We ran DFT-LDA on Y2GaAl4Si [Amm2] (-1.5% biaxial strain in the (001) plane) and found that its D(E) averaged from about 0.2 eV below to about 0.2 eV above EF is 0.228 states/eV per atom.

When IrAl8 [I4/mmm] (-2.25% biaxial strain in the (110) plane, other dimensions held) is calculated with r²SCAN, the D(E) averaged from about 0.2 eV below to about 0.2 eV above EF is 0.402 states/eV per atom, the strain energy is 14.38 meV atom⁻¹ and the direction-averaged in-plane stress σip (positive for tension) is -7.223 GPa.

When CaNb2In4 [I4/mmm] is calculated with GGA-PBEsol, the D(E) averaged from about 0.2 eV below to about 0.2 eV above EF is 0.669 states/eV per atom, the shear modulus (VRH average) is 51.99 GPa, the Hill-averaged Young's modulus is 131.7 GPa, the C11 is 138.1 GPa, the C12 is 85.21 GPa and the C13 is 59.87 GPa.

We ran HSE on GaAu4Y [Cmmm, no. 65] and found that its D(E) averaged from about 0.2 eV below to about 0.2 eV above EF is 0.322 states/eV per atom.

We ran GGA-PBEsol on Ga2Cu2YBa [P-3m1, no. 164] (+2.4% [1-100] uniaxial strain, lateral dimensions fixed) and found that its D(E) averaged from about 0.2 eV below to about 0.2 eV above EF is 0.689 states/eV per atom, its strain energy is 3.633 meV atom⁻¹ and its uniaxial stress (tension positive) is 2.332 GPa.

We ran DFT-LDA on NbS (niobium monosulfide) [Fm-3m, no. 225] and found that its D(E) averaged from about 0.2 eV below to about 0.2 eV above EF is 0.861 states/eV per atom, its average Fermi velocity is 7.427 10⁵ m/s and its relative energy E_rel vs. the NiAs-type polymorph is 482.2 meV atom⁻¹.

When SnLu2O [P4/nmm, no. 129] (uniaxially strained by +1.5% along [110]) is calculated with r²SCAN, the D(E) averaged from about 0.2 eV below to about 0.2 eV above EF is 0.119 states/eV per atom, the strain energy is 2.573 meV atom⁻¹ and the uniaxial stress (tension positive) is 3.006 GPa.

We ran HSE on BiTeSe3 [P21/m] (at 2 GPa) and found that its D(E) averaged from about 0.2 eV below to about 0.2 eV above EF is 0.235 states/eV per atom.

When RhCo4Ir3 [P4mm, no. 99] is calculated with r²SCAN, the D(E) averaged from about 0.2 eV below to about 0.2 eV above EF is 1.048 states/eV per atom, the spin polarization around the Fermi energy is -35.57 % and the maximum local spin moment is 2.035 Bohr magnetons.

We ran GGA-PBEsol on GaAg2Au2 [P4/mbm, no. 127] (-3% [110] uniaxial strain, lateral dimensions fixed) and found that its D(E) averaged from about 0.2 eV below to about 0.2 eV above EF is 0.319 states/eV per atom and its uniaxial stress (tension positive) is -5.759 GPa.

When SrIn [Pm-3m] is calculated with HSE12s, the D(E) averaged from about 0.2 eV below to about 0.2 eV above EF is 0.425 states/eV per atom, the average Fermi velocity is 9.793 10⁵ m/s, the shear modulus (VRH average) is 17.95 GPa, the Hill-averaged Young's modulus is 44.66 GPa, the total energy with respect to the R-3m structure is -96.18 meV atom⁻¹ and the Poisson's ratio νH in the Hill approximation is 0.244.

We ran OFR2 on MoV2N [P4/nmm] and found that its D(E) averaged from about 0.2 eV below to about 0.2 eV above EF is 0.652 states/eV per atom.

When Pt3Nb2 [I4/mmm, no. 139] is calculated with optB88-vdW, the D(E) averaged from about 0.2 eV below to about 0.2 eV above EF is 0.625 states/eV per atom.

When NbTa2N3 [P-6, no. 174] (+1.5% (0001) biaxial strain, out-of-plane dimension fixed) is calculated with r²SCAN, the D(E) averaged from about 0.2 eV below to about 0.2 eV above EF is 0.100 states/eV per atom, the strain energy is 11.19 meV atom⁻¹ and the direction-averaged in-plane stress σip (positive for tension) is 10.45 GPa.

We ran PBEsol+SOC on Rh2Au [P-3m1] and found that its D(E) averaged from about 0.2 eV below to about 0.2 eV above EF is 1.319 states/eV per atom.

When Nb2N (diniobium nitride) [I41/amd, no. 141] is calculated with DFT-LDA, the D(E) averaged from about 0.2 eV below to about 0.2 eV above EF is 0.529 states/eV per atom.

We ran GGA-PBEsol on MoScN2 [Pmm2, no. 25] (using the VMoN2 cell parameters) and found that its D(E) averaged from about 0.2 eV below to about 0.2 eV above EF is 0.603 states/eV per atom and its average Fermi velocity is 2.545 10⁵ m/s.

When rocksalt zinc telluride [Fm-3m, no. 225] is calculated with vdW-DF3-opt2, the D(E) averaged from about 0.2 eV below to about 0.2 eV above EF is 0.545 states/eV per atom and the average Fermi velocity is 6.497 10⁵ m/s.

We ran r²SCAN on NpSbTe [P4/nmm, no. 129] and found that its D(E) averaged from about 0.2 eV below to about 0.2 eV above EF is 0.384 states/eV per atom, its spin polarization around the Fermi energy is 52.16 % and its maximum local spin moment is 3.880 Bohr magnetons.

When Pd3NiGe4 [Pm] is calculated with DFT-LDA, the D(E) averaged from about 0.2 eV below to about 0.2 eV above EF is 0.327 states/eV per atom.

We ran GGA-PBEsol on Sr2Pd3CdBi4 [P-4m2] (remark: doubtful) and found that its D(E) averaged from about 0.2 eV below to about 0.2 eV above EF is 0.312 states/eV per atom.

When Pb2FeTaO6 (lead iron tantalate) [P4/mmm, no. 123] is calculated with r²SCAN+SOC (remark: not the ground state), the D(E) averaged from about 0.2 eV below to about 0.2 eV above EF is 0.111 states/eV per atom, the maximum local spin moment is 4.077 Bohr magnetons and the max. abs. orbital moment on a single atom is 0.027 Bohr magnetons. When Pb2FeTaO6 (alloy, R3m) is measured, the ordered moment is 3.08 μB (for Fe, 10 K, neutron powder diffraction).

We ran mBEEF on NiV2 [I4/mcm, no. 140] and found that its D(E) averaged from about 0.2 eV below to about 0.2 eV above EF is 1.049 states/eV per atom.

We ran vdW-DF on Sn2Al3IrScY2 [Amm2, no. 38] and found that its D(E) averaged from about 0.2 eV below to about 0.2 eV above EF is 0.277 states/eV per atom.